formula  space group  lab value  method  result
AgAlBr3Cl  #1  -  r2SCAN+rVV10  normalized first moment of the occupied Cl 3p projected density of states about the VBM -2.62 eV
AlNS2Cl4  #62  -  HSE06 hybrid DFT  calculated direct gap Eg^dir 3.05 eV; calculated electronic band gap Eg with SOC included 3.01 eV
TiNi4Zn3  Pmma  -  r2SCAN meta-GGA  plasma frequency ωp 3.50 eV; rms Fermi velocity ⟨v_F²⟩^(1/2) 3.88 ×10⁵ m/s; product of resistivity and mean free path 16.5 ×10⁻¹⁶ Ω m²; minimum plasma frequency 2.36 eV; largest principal value of ωp 4.05 eV; resistivity scaling figure of merit ρλ for the best axis 12.8 ×10⁻¹⁶ Ω m²
Ca4MgGa3  #123  -  r2SCAN meta-GGA  unscreened Drude plasma energy 4.89 eV; minimum principal-axis bare plasma energy ħω_p,min 4.78 eV; position of the lowest plasmon resonance 11.12 eV; −ε1/ε2 at 633 nm 0.38; solar energy absorption of an opaque layer 34 %; T_vis of a 10 nm film 29 %
SrCa4Mg2  #65  -  r2SCAN meta-GGA  T_vis of a 10 nm film 63 %; bandwidth of hyperbolic dispersion 0.00 eV; average interband ε₂ between 800 and 2500 nm 24
Sr3Au8  #71  -  r2SCAN meta-GGA  Bader partial charge averaged over Sr sites 1.48 e; Bader partial charge averaged over Au sites -0.56 e
Fe  #227  Fe (Im-3m): volume 11.78 Å³/atom (diffraction)  r2SCAN meta-GGA  mean atomic volume 12.3 Å³/atom
SmRh2Sn4  #62  -  r2SCAN meta-GGA  mean Bader atomic volume of samarium 19.1 Å^3; mean Bader atomic volume of rhodium 21.1 Å^3; mean Bader atomic volume of tin 21.7 Å^3
C8H12ClN3O3S  P21  -  r2SCAN+rVV10  magnitude of the Cl quadrupole coupling constant 7.01 MHz; highest NQR transition frequency for Cl 3.55 MHz
RuRhAlSi  #216  -  HSE06 hybrid DFT  calculated bandgap energy 0.00 eV
CaCuSi2  #11  -  r2SCAN meta-GGA  resistivity × MFP, worst axis 104 ×10⁻¹⁶ Ω m²
La8IrAs3Te4  R-3m  -  r2SCAN+rVV10  formation energy -1.74 eV atom⁻¹
Sr8Mg3FeMo4O24  #12  -  r2SCAN+U  3d orbital population per Fe atom (occupied states) 6.1; normalized first moment of the occupied Fe 3d projected density of states about the VBM -4.00 eV; 4d orbital population per Mo atom (occupied states) 3.3; normalized first moment of the occupied Mo 4d projected density of states about the VBM -5.97 eV; 2p orbital population per O atom (occupied states) 5.1; normalized first moment of the occupied O 2p projected density of states about the VBM -3.86 eV
NbCoRhGa  #216  -  r2SCAN meta-GGA  Re(ε) at 633 nm 27; optical dielectric constant (imaginary part, 633 nm) 23
Ta10Ge6B  P-31m  -  r2SCAN meta-GGA  density of states at the Fermi level 0.37 per eV per atom
LiRaFeF6  #149  -  r2SCAN+U  hole effective mass mh* in the (001) plane 10 mₑ; hole mass parallel to the c-axis 9.8 mₑ
Gd3Al2  #136  -  r2SCAN meta-GGA  site-projected magnetic moment of Al -0.05 Bohr magnetons
MgZr  #164  -  r2SCAN meta-GGA  magnitude of the Zr quadrupole coupling constant 19.7 MHz; highest NQR transition frequency for Zr 5.92 MHz
Mn2WSe4  #1  -  r2SCAN meta-GGA  largest sphere-integrated spin magnetic moment 3.59 Bohr magnetons
Sc5Cu4Ga  #123  -  r2SCAN meta-GGA  Bader partial charge averaged over Sc sites 1.48 e; Bader partial charge averaged over Cu sites -1.49 e; Bader partial charge averaged over Ga sites -1.43 e
NbV2Al  Fm-3m  -  r2SCAN meta-GGA  bulk elastic modulus 144 GPa
BSe  #42  -  r2SCAN+SOC  hole-band spin splitting 0.00 meV; conduction band spin-splitting energy 0.00 meV
YSc2AlC  #123  -  r2SCAN meta-GGA  shear modulus 80.4 GPa; elastic modulus 189 GPa; ν 0.17; density 3.62 g/cm^3; bulk modulus (K) 96.9 GPa; universal elastic anisotropy index 0.07
MnFePt3  C2/c  -  r2SCAN meta-GGA  density of states at the Fermi level with spin-orbit coupling 0.54 per eV per atom; cohesive energy with SOC 5.08 eV atom⁻¹
Ca2Fe2Si2C  #12  -  r2SCAN meta-GGA  nearest-neighbour Fe–C distance 1.77 Å; nearest-neighbour Fe–Si distance 2.30 Å; nearest-neighbour Ca–C distance 2.62 Å
Ba2InGe2  #12  -  r2SCAN meta-GGA  reflectivity (450 nm) 43 %; reflectivity (550 nm) 44 %; reflectivity (633 nm) 41 %; reflectivity (650 nm) 41 %
C6H6CoNO3P  P-1  -  r2SCAN+rVV10  Pugh's ratio B/G 2.12; longitudinal acoustic velocity 3.83 km s⁻¹; transverse elastic wave velocity vt 2.06 km s⁻¹; mean sound velocity vm 2.30 km s⁻¹; Debye temp. 320 K; minimum phonon thermal conductivity 0.97 W/m-K
shandite Co3InSnS2  -  -  r2SCAN meta-GGA  r2SCAN band gap without spin-orbit coupling 0.25 eV
YAg2Te3  #12  -  r2SCAN+rVV10  Bader partial charge averaged over Ag sites 0.06 e; Bader partial charge averaged over Y sites 1.80 e; Bader partial charge averaged over Te sites -0.64 e
LaYCo2Sn2C  #8  -  r2SCAN meta-GGA  C11 125 GPa; C12 68.8 GPa; C13 63.2 GPa; C22 193 GPa; C23 79.9 GPa; C33 137 GPa
ZrCo2GaAl4  #139  -  r2SCAN meta-GGA  interband imaginary permittivity ε″ at 3 eV 16; interband imaginary permittivity ε″ at 5 eV 11
olivine-type LiCoPO4  -  volume 10.17 Å³/atom (298 K, diffraction)  r2SCAN+U  mean atomic volume 10.1 Å³/atom